First-principles data

H-phase AlNTi$_{2}$, +1% (0001) biaxial strain / r2SCAN / V/N 13.2 Å^3/atom
MoIr in Cmmm / MACE-MPA-0 (machine-learned potential) / V/N 15.2 Å^3/atom; vs experimental value: MoIr (Pmma): volume 14.64 Å³/atom (diffraction)
GeNbTi in Pmmn / r2SCAN / V/N 17.0 Å^3/atom
Al$_{2}$Fe$_{7}$ in P$\bar{3}$m1, external pressure of 3 GPa / CHGNet 0.3.0 (machine-learned potential) / V/N 11.5 Å^3/atom
Br$_{6}$CsMgSb in P312, external pressure of 6 GPa / PBEsol / V/N 29.7 Å^3/atom
YOH in R-3m / HSE06 / V/N 12.6 Å^3/atom
CaLaSe2 in R-3m / r2SCAN / V/N 27.2 Å^3/atom
KNa$_{2}$RbS$_{2}$ in P4mm / vdW-DF / V/N 28.6 Å^3/atom
AgAl$_{3}$CuPt in Pmm2 / r2SCAN / V/N 17.1 Å^3/atom
Rb2AuCuSe2 in C2/m, +1% uniaxial strain along [001] / SevenNet-0 (machine-learned potential) / V/N 34.9 Å^3/atom
Cd$_{3}$MgTe$_{4}$ in P$\bar{4}$3m / AM05 / V/N 34.4 Å^3/atom
As$_{4}$In$_{2}$MgSn in I$\bar{4}$2m, external pressure of 0.5 GPa / HSE06 / V/N 27.8 Å^3/atom
BaBr$_{2}$HgO$_{2}$Pb in Cm / r2SCAN / V/N 25.3 Å^3/atom
BCMn$_{4}$ in I422 / PBEsol / V/N 8.3 Å^3/atom
AuNb in P4/nmm / r2SCAN / V/N 17.7 Å^3/atom
GaHf$_{3}$Ru$_{2}$ in P4/mmm / r2SCAN (remark: doubtful) / V/N 17.3 Å^3/atom